First-principles data

compound & space group & case & functional & result & experiment \\
\hline
WMo$_2$S$_2$Se$_4$ & Cm, monoclinic & - & GFN1-xTB (tight binding) & average volume per atom 19 A^3/atom & - \\
Li2Hg2PSb & R3m & - & DFT (PBEsol) & ρ 7.341 g/cc; ⟨d$_{NN}$⟩ 2.655 Å; unit-cell parameter a 4.490 Å; c 22.07 Å; average distance from the Hg site to its 10 nearest neighbors 3.012 Å & - \\
K$_2$ScTlI$_6$ & R3, rhombohedral & - & DFT (r2SCAN) & electron band mass 1.30 m_e & - \\
NaScPb$_2$O$_6$ & R3, rhombohedral & - & MACE-MPA-0 (machine-learned potential) & average volume per atom 14 A^3/atom & - \\
PbCdSn$_2$Sb$_4$ & I-4, tetragonal & - & r2SCAN+SOC & calculated bandgap energy 0.0 eV & - \\
RbTlTe & R3m, rhombohedral & - & PET-OMAD-S (machine-learned potential) & G$_H$ 6.64 GPa; Hill-averaged Young's modulus 17.45 GPa; elastic stiffness c11 21.42 GPa; elastic stiffness c12 12.51 GPa; elastic stiffness c13 11.52 GPa; elastic stiffness c33 27.91 GPa & - \\
Hf$_2$PbAs$_3$ & P-4m2, tetragonal & - & vdW-DF3-opt1 & electronic DOS in a window of about ±0.4 eV centered on the Fermi energy 0.401 states/eV per atom & - \\
SrAg$_2$Au$_2$ & I4/mmm, tetragonal & - & PET-MAD-S 1.6 (machine-learned potential) & elastic stiffness c44 25.43 GPa; VRH Poisson's ratio 0.357; isotropic aggregate V$_P$ 3.022 km s⁻¹; transverse acoustic velocity v$_T$ in polycrystalline form 1.423 km s⁻¹; Debye temperature from elastic constants 168.6 K & - \\
NaAgLiRhH$_6$ & P3m1, trigonal & - & DFT-LDA & total (electronic + ionic) dielectric constant 8 & - \\
NbPS & Immm & - & hybrid DFT (HSE06) & electronic DOS in a window of about ±0.2 eV centered on the Fermi energy 0.290 states/eV per atom & - \\
Na$_2$Li$_2$CaP$_2$ & R-3m, rhombohedral & -2.4% uniaxial strain along [1-100] & DFT (r2SCAN) & c 24.70 Å; ρ 1.997 g/cc; ⟨d$_{NN}$⟩ 2.675 Å; distance from phosphorus to the closest atom in its first coordination shell 2.474 Å; largest P–ligand distance in the first coordination shell 2.527 Å; mean transverse normal strain 0.551 % & - \\
MgHf$_2$Pt$_2$ & Immm, orthorhombic & - & PET-OMat-S (machine-learned potential) & enthalpy of formation -0.8 eV atom⁻¹ & - \\
Y$_3$ScO$_6$ & R-3, rhombohedral & - & evGW0@r2SCAN & calculated bandgap energy 6.5 eV & - \\
Hf3CO2 & Immm & - & OFR2 & enthalpy of formation -2.0 eV atom⁻¹ & - \\
ReWS$_2$Se$_2$ & Cm, monoclinic & - & rVV10 & enthalpy of formation -0.4 eV atom⁻¹ & - \\
ZnO & I4/m, tetragonal & - & PET-MAD-S 1.6 (machine-learned potential) & average volume per atom 14 A^3/atom & ZnO (P63mc): volume = 11.80 Å³/atom (diffraction) \\